Simulation summary

Formula & Symmetry & System & Theory & Result & experimental value \\
\hline
monoclinic ordered Ga$_{0.5}$Sc$_{0.5}$N & C2/m, No. 12 & - & HSE06 & computed minimum direct band gap 2.522 eV & - \\
orthorhombic Al$_3$BP$_4$ & Amm2, No. 38 & on the lattice of Ga3BP4 & PBEsol+SOC & computed minimum direct band gap 0.966 eV & - \\
monoclinic HfO$_2$ & P2$_1$/c, No. 14 & -1% biaxial strain in the (010) plane & r2SCAN & computed minimum direct band gap 4.713 eV & unstrained HfO2 (monoclinic, P21/c): smallest direct gap = 5.61 eV (powder, 300 K, diffuse reflectance) \\
YAuOSe & Cmme & - & r2SCAN+SOC & computed minimum direct band gap 0.706 eV & - \\
CF$_4$ phase II & - & at 2 GPa & HSE06+D3 & computed minimum direct band gap 12.36 eV & - \\
orthorhombic SbNO & I2$_1$2$_1$2$_1$, No. 24 & - & HSE06 & computed minimum direct band gap 2.782 eV & - \\
orthorhombic barium aluminum selenide BaAl$_2$Se$_4$ & Cccm, No. 66 & - & AM05 & computed minimum direct band gap 3.224 eV & - \\
trigonal CsGaPH & P3m1, No. 156 & - & GW (G0W0@HSE06) & computed minimum direct band gap 2.804 eV & - \\
tetragonal Cd$_2$ZnSeTe$_2$ & I$\bar{4}$m2, No. 119 & - & HISS & computed minimum direct band gap 1.854 eV; hole effective mass m$_h$* harmonically averaged over directions 0.266 m₀ & - \\
rhombohedral KAlC$_2$O$_6$ & R$\bar{3}$, No. 148 & - & LDA & computed minimum direct band gap 4.963 eV & - \\
monoclinic thallium lead sulfide Tl$_2$Pb$_2$S$_3$ & C2/m, No. 12 & -2% biaxial strain in the (001) plane & r2SCAN+rVV10 & computed minimum direct band gap 1.192 eV & - \\
tetragonal beryllium oxide BeO & I4/m, No. 87 & - & HSE06 & computed minimum direct band gap 8.291 eV & BeO (P63mc): band gap = 10.6 eV \\
monoclinic ordered Cd$_{0.5}$Hg$_{0.5}$Se & Cm, No. 8 & -1.5% biaxial strain in the (001) plane & B3PW91 & computed minimum direct band gap 0.894 eV & - \\
Li2BaSrSb2 & P-3m1 & - & WC & computed minimum direct band gap 0.950 eV & - \\
Ba2Ga2TaNbO10 & P-1 & -1.2% biaxial strain in the (001) plane & HSE06 & computed minimum direct band gap 4.815 eV & - \\
monoclinic Ag$_3$GaP$_2$O$_8$ & C2/m, No. 12 & on the lattice of Na3GaP2O8 & r2SCANh & computed minimum direct band gap 3.512 eV & - \\